Simulation summary

With r²SCAN, we obtain for trigonal GaB2As2Sb [P3m1, trigonal] a C33 of 236.2 GPa, a C44 of 68.22 GPa, a VRH Poisson's ratio of 0.192, an empirically predicted hardness H_V of 11.36 GPa, a polycrystalline longitudinal elastic wave velocity v_l of 5.982 km s⁻¹ and a shear sound speed (polycrystalline) of 3.692 km s⁻¹. With PBE0, we obtain for trigonal In4Te2SeS [P3m1, trigonal] (-4.5% biaxial strain in (0001), no Poisson relaxation) a computed E_g^dir of 1.630 eV. With WC, we obtain for orthorhombic cesium silver indium hydride Cs4AgInH8 [Cmmm, orthorhombic] a formation energy of -0.1 eV per atom. With PBEsol, we obtain for cubic intermetallic MnHg [Pm-3m, cubic] (lattice fixed to that of MnZn) a mean distance to the closest neighbouring atom of 2.547 Å and a mean Hg-site bond distance (CN = 8) of 2.547 Å. Calculations on monoclinic gallium silicide GaSi11 [Cm, monoclinic] with PBEsol yield a mean Si-site bond distance (CN = 8) of 2.652 Å. Calculations on orthorhombic Zn3Se2Te [Imm2, orthorhombic] with SevenNet-l3i5 (machine-learned potential) yield an atomic volume of 26 Å³/atom. With PBEsol, we obtain for a sheet of chromium chloride CrCl3 an EA of 4.8 eV. With HSE06, we obtain for Mg3CdO4 [Pm-3m] (-1% biaxial strain in the (110) plane) a computed E_gap of 2.7 eV. With GW (G0W0 from PBE), we obtain for trigonal cadmium zinc sulfide CdZnS2 [P3m1, trigonal] a computed E_gap of 2.3 eV. Calculations on hexagonal Mn3Co3AsP2 [P-6, hexagonal] with PET-OMat-S (machine-learned potential) yield a lowest optical phonon frequency at Γ (imaginary shown as negative) of 138.3 1/cm. Calculations on tetragonal Sc3Ti2N3O4 [I-4m2, tetragonal] with r²SCAN yield a formation energy of -2.5 eV per atom. With rev-vdW-DF2, we obtain for trigonal GeBiSb3Te7 [P3m1, trigonal] (biaxially strained by -2.4% in the (0001) plane) (remark: doubtful: the gap is so narrow that the bands may be crossed or inverted) a computed E_g^dir of 0.286 eV. With r²SCAN, we obtain for Ba2BiPbO6 [C2/m] an atomic volume of 16 Å³/atom. With r²SCAN, we obtain for tetragonal copper oxide CuO [P4_2/mmc, tetragonal] (remark: without LO-TO splitting) a highest phonon wavenumber at q = 0 (without LO–TO splitting) of 537 1/cm. Experiment gives CuO (monoclinic tenorite, C2/c) a highest zone-centre phonon of 633.5 cm⁻¹ (powder, in situ Raman). Calculations on rhombohedral yttrium aluminum oxide YAlO3 [R32, rhombohedral] (ε_[0001] = -2%, uniaxial) with LDA yield an electron band mass of 0.49 m0. With GFN1-xTB (tight binding), we obtain for orthorhombic gallium aluminum arsenide GaAl3As4 [Amm2, orthorhombic] (remark: without LO-TO splitting) a highest phonon wavenumber at q = 0 (without LO–TO splitting) of 344 1/cm. With LDA, we obtain for cubic praseodymium nitride PrN [Fm-3m, cubic] a total magnetic moment per atom of 0.9 μ_B/atom. With PBEsol, we obtain for tetragonal calcium lead titanium oxide CaPbTi2O6 [P4mm, tetragonal] a hole effective mass (harmonic mean over directions) of 0.519 m0. With PET-OMAD-S (machine-learned potential), we obtain for tetragonal scandium copper zinc silicide Sc2CuZnSi4 [P-4m2, tetragonal] a VRH shear modulus G of 66.47 GPa, a modulus of elasticity (Hill average) of 162.0 GPa, a C11 of 180.8 GPa, a C12 of 79.19 GPa, a C13 of 60.27 GPa and a C33 of 124.6 GPa. Calculations on tetragonal strontium lead zirconium oxide SrPbZr2O6 [P4/mmm, tetragonal] with PBEsol yield a ρ of 6.719 g/cm³, a mean distance to the closest neighbouring atom of 2.236 Å, a lattice parameter a of 4.137 Å, a unit-cell edge length c of 8.279 Å and a mean Zr-site bond distance (CN = 6) of 2.069 Å. Calculations on Al3P2Sb [P3m1] (on the lattice of Ga3P2Sb) with PBE yield a VRH shear modulus G of 38.82 GPa, a modulus of elasticity (Hill average) of 97.63 GPa, a C11 of 124.3 GPa, a C12 of 39.73 GPa and a C13 of 34.17 GPa. With B3LYP, we obtain for CdHgBr2I2 [P-4m2] (-1% uniaxial strain along [110]) a computed E_g^dir of 2.452 eV. With PBEsol, we obtain for TaVO5 [P21/m] (-1% uniaxial strain along [100]) a longest Ta–neighbour distance in the first coordination sphere of 2.226 Å and a ⟨ε_⊥⟩ of 0.135 %. Calculations on rhombohedral InGaPAs [R3m, rhombohedral] with PET-OMat-S (machine-learned potential) yield a formation energy of -0.3 eV per atom.